Simulation summary

PBEsol+U predicts that Cd2Zn3Se2Te3 (R3m) has a theoretical smallest direct gap of 0.172 eV.

When Al0.5In0.5N (alloy, wurtzite, P63mc) is measured, the optical gap is 2.56 eV (film, sputtered on sapphire, degenerate n-type 10^20-10^21 cm-3, Burstein-Moss shifted). HSE06@PBE gives AlInN2 (R3m) (-1% biaxial strain in the (0001) plane) a theoretical smallest direct gap of 1.896 eV.

rev-vdW-DF2 predicts that ordered SnS$_{0.5}$Se$_{0.5}$ (Pmn2$_{1}$) has a theoretical smallest direct gap of 0.816 eV.

r2SCANh gives ordered Hg$_{0.5}$Zn$_{0.5}$Se (R3m) a theoretical smallest direct gap of 0.792 eV.

TPSS predicts that a freestanding sheet of Sb$_{6}$STe$_{8}$ (biaxial in-plane strain ε = +1.6%) has a theoretical smallest direct gap of 0.792 eV.

DFT (PBEsol) predicts that a freestanding sheet of GaTe (biaxial in-plane strain ε = -1%) has a theoretical smallest direct gap of 2.093 eV.

hybrid DFT (HSE06) gives PbCdS$_{2}$ (P3m1) a theoretical smallest direct gap of 2.576 eV.

DFT (LDA) gives GeSiC2 (P-4m2) (-2.25% biaxial strain in the (001) plane, other dimensions held) a theoretical smallest direct gap of 1.880 eV.

HSEsol gives ordered Ti$_{0.25}$Zr$_{0.75}$O$_{2}$ (C222) a theoretical smallest direct gap of 4.442 eV.

DFT (PBE) gives ordered Sr$_{0.5}$Ca$_{0.5}$O (P$\bar{6}$m2) a theoretical smallest direct gap of 3.428 eV.

B3LYP gives Y$_{3}$InN$_{4}$ (R$\bar{3}$m) a theoretical smallest direct gap of 2.937 eV.

hybrid DFT (HSE06) gives MnSiO3 (R-3) (on the lattice of MnGeO3) a theoretical smallest direct gap of 4.705 eV and a largest spin moment on one atom of 4.590 μB.

In the lab, unstrained GeO2 (rutile, P42/mnm) shows a band gap of 4.68 eV. HSE06@PBE gives rutile GeO$_{2}$ (+1% (100) biaxial strain) a theoretical smallest direct gap of 2.773 eV.

DFT (LDA) gives sinoite (Si$_{2}$N$_{2}$O) (+2.4% uniaxial deformation along [100], cell otherwise fixed) a theoretical smallest direct gap of 4.672 eV.

hybrid DFT (HSE06) predicts that α-GeTe (R3m) has a theoretical smallest direct gap of 0.720 eV.

Experimentally, CdF2 (Fm-3m) at ambient pressure has a smallest direct gap of 8.7 eV. GLLB-SC gives fluorite CdF$_{2}$ (under 1.5 GPa) a theoretical smallest direct gap of 6.630 eV.